TaRbN2 (space group I-42d); DFT-HSE06; calculated direct gap Eg^dir: 3.47 eV [experiment: TaRbN2 (Pbca): band gap = 2.5 eV (powder, diffuse reflectance)]
CsKAu2Cl6 (space group I-4m2); HSEsol; calculated direct gap Eg^dir: 1.42 eV; density: 4.43 g cm⁻³
GaInCs2Br6 (space group Fm-3m); DFT-HSE06; calculated direct gap Eg^dir: 2.11 eV
calcium carbonate (CaCO3) (space group Pnma); DFT-HSE06; calculated direct gap Eg^dir: 6.90 eV
AcPaO4 (space group Pmmn); DFT-HSE06; calculated direct gap Eg^dir: 4.78 eV
Sc3Cl4 (space group P2_1/m); DFT-HSE06; calculated direct gap Eg^dir: 0.80 eV
VRb2Br4F2 (space group I4/mmm); r²SCAN+U+rVV10; calculated direct gap Eg^dir: 1.40 eV
TlRb5O4 (space group P-1); DFT-r2SCAN; calculated direct gap Eg^dir: 1.98 eV
FeLiF4 (space group P-1); DFT-r2SCAN; calculated direct gap Eg^dir: 1.72 eV
Fe2Sr2BaN4 (space group Immm); DFT-r2SCAN; calculated direct gap Eg^dir: 0.43 eV
Hg2Cu2Se2IBr (space group Pmma); HSE06+D3; calculated direct gap Eg^dir: 1.88 eV; density: 7.21 g cm⁻³; energy above the convex hull of competing phases: 17 meV per atom
InCuRb2Br6 (space group R3); DFT-HSE06; calculated direct gap Eg^dir: 2.07 eV